Calculated properties

At the HSEsol level, a (11-20)-oriented surface of NaNbSeS in P-6m2, No. 187 (d_slab = 8.5 Å) shows an ionization energy of 4.1 eV. At the vdW-DF-cx level, a (001)-oriented surface of hexagonal La2O3 in P-3m1, No. 164 (d_slab = 18.1 Å) shows an electron affinity χ of 1.5 eV. Experiment gives La2O3 (P-3m1) an electron affinity of 1.9 eV. According to PBE+D3(BJ), the (010) surface of In2Al2N3P in Cm (8.8 Å film) has a calculated band gap of 0.9 eV. According to PBE+D3(BJ), a freestanding sheet of HfPtS4 in P2/m, No. 10 (3-layer stack) (remark: doubtful: the cells may differ in a second way, such as a distortion that only some of them made, so their differences needn't come from the stated change) has an ionization energy of 6.0 eV. At the PBE+D3(BJ) level, a freestanding sheet of VSe2 in P-3m1, No. 164 (3-layer stack) shows an E_vac − EF of 5.0 eV. When VSe2 (P-3m1) is measured, the work function is 5 eV (film, 1 layer, 300 K, synchrotron photoemission). According to vdW-DF, a (11-20)-oriented surface of SiC in P-6m2, No. 187 (d_slab = 9.3 Å) has an ionization energy of 5.1 eV. When SiC (cubic, F-43m) is measured, the ionisation energy is 7 eV (photoemission threshold). According to PBEsol, a (110)-oriented surface of FeIrAl2 in Fm-3m, No. 225 (d_slab = 8.3 Å) has a magnetization M of 0.3 Bohr magnetons per atom. At the PBE level, the (001) surface of epsilon-Ti2N in P42/mnm (7.6 Å film) shows a density of states within about 0.2 eV of the Fermi energy of 0.970 states/eV per atom. At the HSE06@PBE level, a (111)-oriented surface of cubic SrCl2 (d_slab = 16.0 Å) shows a calculated Eg (direct) of 6.917 eV. Measurements on bulk SrCl2 (Fm-3m) find a band gap of 7.5 eV (Cl K and L2). According to PBEsol, niobium incorporated on the titanium sublattice in pyrochlore La2Ti2O7 in Fd-3m, No. 227 (1/8 substitution) has a ΔE_sub of 1.6 eV. At the PBEsol level, a (11-20)-oriented surface of MoSiC2 in P3m1, No. 156 (d_slab = 9.3 Å) shows a surface energy σ of 2.2 J m-2. At the optB88-vdW level, a freestanding sheet of ReSSe in P-3m1, No. 164 (2-layer stack) shows a calculated band gap of 0.0 eV. In experiments on bulk ReSSe (alloy, P-1), the optical gap is 1.39 eV (exciton peak in optical absorption). At the PBE level, the (100) surface of FeCoNi in I4mm (3.7 Å film) shows an average nearest-neighbor distance of 2.352 Å, a slab thickness d between the centres of the outermost atoms of 2.385 Å and a minimum interatomic distance of 2.219 Å. At the r2SCAN level, a neutral B vacancy in GaB2As3 in Cm (30-atom cell) shows a mean radial displacement of the defect's first coordination shell (positive outward) of -0.034 Å and a greatest distance moved by any host atom of 0.164 Å. According to r2SCAN, Zr3Ta2C5 in C2/m, No. 12 has a length of lattice vector a of 5.629 Å, a b of 3.250 Å and a unit-cell parameter c of 13.46 Å. At the PBE+D3(BJ) level, a freestanding sheet of ordered Hf0.8Ti0.2Se2 in C2/m, No. 12 (number of layers: 1) shows an energy of cleavage of 0.4 J m-2. According to PBEsol, the (111) surface of vacancy-ordered double perovskite Rb2TeCl6 in Fm-3m (18.3 Å film) has an electron affinity χ of 3.6 eV. At the LDA level, the (10-11) surface of Mo2N in R-3m (12.2 Å film) shows an E_vac − EF of 4.3 eV. Experiment gives Mo2N (phase not stated) a work function of 5.33 eV. According to PET-OMat-S (machine-learned potential), AgCuS2 in P21/c, No. 14 (remark: doubtful: it relaxed to a cell whose proportions differ from the given one's by over 8%) has a ΔEf of -0.1 eV per atom. At the PBEsol level, a neutral Hf-on-Zr antisite in HfZrO4 in P-4m2 (48-atom cell) shows a calculated maximum gap around the Fermi energy of 4.250 eV and a calculated energy of the lowest unoccupied state relative to the highest occupied state of 4.250 eV. According to r2SCAN+rVV10, a (010)-oriented surface of orthorhombic PdS2 in Pbca, No. 61 (d_slab = 5.6 Å) has a surface energy σ of 0.6 J m-2. According to PBE, a (110)-oriented surface of Rb2KScH6 in Fm-3m, No. 225 (d_slab = 13.0 Å) has a slab thickness d between the centres of the outermost atoms of 11.77 Å and a minimum interatomic distance of 1.950 Å. According to PBE, a neutral silicon monovacancy (site 1 of 2) in ordered Ge0.5Si2.5N4 in I-4, No. 82 (28-atom host supercell) (remark: doubtful) has a maximum site-projected spin moment of 0.480 μ_B. According to PBE, a (100)-oriented surface of Fe3Co2Pt in P2/m, No. 10 (d_slab = 6.3 Å) has a density of states within about 0.2 eV of the Fermi energy of 0.638 states/eV per atom, a near-EF spin polarization of -56.04 % and a maximum site-projected spin moment of 2.979 μ_B.